First-principles data

Q: What does PET-OMat-S (machine-learned potential) give for a (010)-oriented orthorhombic AlSc$_2$Y$_2$PN$_4$ surface (space group Imm2) (4.5 Å film)?
A: The surface energy σ is 0.90 J m-2.

Task: estimate the PBE result for orthorhombic NbTaV$_2$O$_8$ (space group C222) (remark: doubtful).
Answer: DOS within ~0.4 eV of E$_F$ 0.485 states/eV per atom and spin polarisation in the vicinity of the Fermi level 89.58 %

Q: What does r²SCAN give for rhombohedral Hf$_2$CN (space group R$\bar{3}$m)?
A: The cell parameter a is 3.233 Å and the lattice parameter c is 15.87 Å.

Task: estimate the r2SCAN+rVV10 result for rhombohedral PtTe (space group R$\bar{3}$m).
Answer: atomic volume 23.1 Å^3/atom
In experiments on PtTe (R-3m), the volume is 22.65 Å³/atom (diffraction).

Task: estimate the LDA result for N substituting for O (4-fold site) in monoclinic ZrO2 (space group P21/c) (12.5% N).
Answer: net magnetic moment of the simulation cell (spin only) 1 μB and highest spin magnetic moment among all atomic sites 0.715 μB

Task: estimate the PBEsol result for a tantalum dopant on a thorium site in tetragonal thorium germanate (space group I4$_1$/amd) (1 in 6) (remark: doubtful: differences from other cells or methods may come from unequal k-meshes, smearings or other settings).
Answer: highest spin magnetic moment among all atomic sites 0.449 μB

Q: What does LDA give for CoC2N2S2 (space group C2/m)?
A: The highest spin magnetic moment among all atomic sites is 0.771 μB.
When it is measured, the ordered moment is 3.018 μB (for Co, 1.5 K, powder neutron diffraction).

Q: What does PW91 give for Sn4GeC3 (space group P-43m)?
A: The G$_{VRH}$ is 52.74 GPa, the VRH Young's modulus is 132.7 GPa, the highest zone-center phonon frequency of the computed cell is 501.1 cm^-1 and the mixing energy relative to SnGe and SnC in the F$\bar{4}$3m structure is 217.7 meV atom⁻¹.

Q: What does PBE give for a (110)-oriented orthorhombic Si$_2$CGe surface (space group Pmc2$_1$) (15.1 Å film)?
A: The mean NN distance is 2.008 Å, the distance between the top and bottom atomic planes of the slab is 13.49 Å and the min. internuclear distance is 1.787 Å.

Q: What does PBEsol give for a (001)-oriented baddeleyite titanium dioxide surface (4.9 Å film)?
A: The ionisation energy is 7.50 eV.
In experiments on TiO2 (P42/mnm), the ionisation energy is 7.36 eV (single crystal, (001) face, photoelectron spectroscopy).

Q: What does MACE-MPA-0 (machine-learned potential) give for α-PbO2-type tin dioxide (space group Pbcn)?
A: The heat of formation is -1.81 eV per atom.
In the lab, SnO2 (tetragonal, P42/mnm) shows a formation enthalpy of -577.63 kJ/mol (298 K).

Q: What does LAK give for a (11$\bar{2}$0)-oriented rhombohedral Sn$_2$SeTe surface (space group R$\bar{3}$m) (4.3 Å film)?
A: The calculated band-gap energy is 1.25 eV.

Task: estimate the PBEsol result for a (110)-oriented tetragonal AgRu$_3$ surface (space group P4/mmm) (5.7 Å film).
Answer: DOS within ~0.2 eV of E$_F$ 1.425 states/eV per atom

Q: What does PBE+D3 give for a neutral arsenic vacancy (site 2 of 5) in monoclinic Al$_4$GaAs$_5$ (space group Cm) (30-atom cell) (remark: doubtful: the moment doesn't fit the electron count, so bands are partly filled on this k-mesh)?
A: The net magnetic moment of the simulation cell (spin only) is 0.777 μB and the highest spin magnetic moment among all atomic sites is 0.199 μB.

Q: What does PBE give for a (10$\bar{1}$0)-oriented rhombohedral cobalt aluminide surface (space group R$\bar{3}$m) (4.7 Å film)?
A: The WF is 4.30 eV.

Task: estimate the PBEsol result for a (110)-oriented orthorhombic NiCoB surface (space group Fmmm) (5.3 Å film).
Answer: surface energy σ 2.97 J m-2

Q: What does PBEsol give for trigonal Sn$_2$GeSeTe$_2$ (space group P3m1)?
A: The G$_{VRH}$ is 28.80 GPa, the VRH Young's modulus is 70.65 GPa, the elastic modulus C$_{11}$ is 90.77 GPa and the elastic modulus C$_{12}$ is 22.01 GPa.

Q: What does rev-vdW-DF2 give for a sulfur dopant on an oxygen site (site 1 of 3) in tetragonal Cu$_3$YBa$_2$O$_8$ (space group P4/mmm) (12.5% S)?
A: The DOS within ~0.4 eV of E$_F$ is 0.540 states/eV per atom.

Q: What does LAK give for a neutral Ag vacancy in AgReO4 (space group I41/a) (24-atom cell)?
A: The net magnetic moment of the simulation cell (spin only) is 1 μB and the highest spin magnetic moment among all atomic sites is 0.236 μB.

Task: estimate the optB88-vdW result for tetragonal NbTi$_3$N$_4$ (space group I4/mmm) (remark: doubtful: it includes the strain energy of another functional's geometry).
Answer: heat of formation -1.77 eV per atom

Task: estimate the PBEsol result for monoclinic TaBiO$_2$Se$_2$ (space group Pm).
Answer: atomic volume 20.6 Å^3/atom

Task: estimate the r²SCAN result for a (100)-oriented gamma-triphosphorus pentanitride surface (3.9 Å film).
Answer: mean NN distance 1.556 Å, distance between the top and bottom atomic planes of the slab 2.849 Å and min. internuclear distance 1.135 Å

Task: estimate the PBE+D3(BJ) result for β-GaS (space group P63/mmc).
Answer: calculated smallest direct gap 1.648 eV
In the lab, it shows a smallest direct gap of 3.05 eV (hexagonal).

Q: What does PBE give for a sulfur dopant on a nitrogen site in sinoite (disilicon dinitride oxide) (1 in 16)?
A: The calculated largest eigenvalue gap in the neighborhood of the Fermi level is 2.877 eV and the calculated occupied-unoccupied gap is 0.953 eV.